Simulation summary

HgPdTi4 in P4/mmm by r2SCAN meta-GGA -> cell volume per atom 17.0 Å³ per atom
AuIrS2 in R-3m, +1% uniaxial strain along [0001] by PET-OMAD-S+D3(BJ) (machine-learned potential) -> cell volume per atom 18.2 Å³ per atom
Be4CsP3 in P4/mmm by r2SCAN meta-GGA -> cell volume per atom 17.1 Å³ per atom
Ag3CuIn2 in Pm by vdW-DF3-opt2 -> cell volume per atom 17.9 Å³ per atom
W in P6/mmm by r²SCAN+SOC -> cell volume per atom 16.3 Å³ per atom; vs lab value: W (Im-3m): volume = 15.85 Å³/atom (diffraction)
ZnFe2Ti3 in P4/mmm, at 2.5 GPa by SevenNet-l3i5 (machine-learned potential) -> cell volume per atom 13.5 Å³ per atom
GaAl4PAs4 in R3m by r2SCAN meta-GGA -> cell volume per atom 22.4 Å³ per atom
RuNb5 in P4/mmm, +0.8% uniaxial strain along [100] by r2SCAN meta-GGA -> cell volume per atom 17.2 Å³ per atom
diamond-cubic Ge in Fd-3m by r2SCAN meta-GGA -> cell volume per atom 22.8 Å³ per atom; vs lab value: volume = 22.64 Å³/atom (298 K, diffraction)
BiHf2 in I4/mmm by r2SCAN meta-GGA -> cell volume per atom 23.6 Å³ per atom
LaRb3Br6 in R-3 by DFT-LDA -> cell volume per atom 39.8 Å³ per atom
θ-tantalum nitride in P-6m2 by r²SCAN+SOC -> cell volume per atom 10.8 Å³ per atom; vs lab value: volume = 10.78 Å³/atom (diffraction)
Au2ThRb2Te4 in C2/m by MS0 (remark: doubtful: it relaxed to a cell whose proportions differ from the given one's by over 8%) -> cell volume per atom 36.8 Å³ per atom
SiWO5 in C2/c by SCAN+rVV10 -> cell volume per atom 12.3 Å³ per atom
ZrMo2SiC4 in P3m1 by DFT (PBEsol) -> cell volume per atom 12.7 Å³ per atom
HgMg7O8 in Cmmm by PET-OMAD-S (machine-learned potential) -> cell volume per atom 10.1 Å³ per atom
Zr3YN4 in Pm-3m by DFT (PBEsol) -> cell volume per atom 12.3 Å³ per atom
In3B2NAs4 in R3m by MACE-MPA-0 (machine-learned potential) -> cell volume per atom 20.2 Å³ per atom
GaSr5 in P4/mmm by r2SCAN meta-GGA -> cell volume per atom 46.4 Å³ per atom
Sn3GeSe4 in Cm by DFT (PBEsol) -> cell volume per atom 30.4 Å³ per atom
Al4AsSb3 in P-4m2 by PET-OMAD-S (machine-learned potential) -> cell volume per atom 27.5 Å³ per atom
3R-tungsten diselenide in R3m by rev-vdW-DF2 -> cell volume per atom 20.6 Å³ per atom; vs lab value: WSe2 (P63/mmc): volume = 20.15 Å³/atom (diffraction)
YTaAs in I4/mmm by PET-OMAD-S (machine-learned potential) -> cell volume per atom 19.8 Å³ per atom
ScRbSbH in P3m1 by DFT-LDA (remark: doubtful: it relaxed to a cell whose proportions differ from the given one's by over 8%) -> cell volume per atom 28.3 Å³ per atom
SnSi4Ge2C in Cm, -4.5% biaxial strain in the (001) plane by PET-OMat-S (machine-learned potential) -> cell volume per atom 18.6 Å³ per atom
AgAuMg2 in Fm-3m by r²SCAN+SOC -> cell volume per atom 17.5 Å³ per atom
SnCoCuAu in P3m1, at 5 GPa by PET-OMat-S (machine-learned potential) -> cell volume per atom 16.7 Å³ per atom
AlIr2YCa in C2 by HSE12s -> cell volume per atom 20.1 Å³ per atom
TiCd2O4 in C2/m by MACE-MPA-0+D3(BJ) (machine-learned potential) -> cell volume per atom 12.1 Å³ per atom
Mg2Ca2Sr2Sb3As in Cm by DFT (PBEsol) -> cell volume per atom 29.6 Å³ per atom
Sc2SbTe in P4/mmm by HSE06 hybrid DFT -> cell volume per atom 25.1 Å³ per atom
RuPd in P-3m1 by MS-B86bl -> cell volume per atom 14.1 Å³ per atom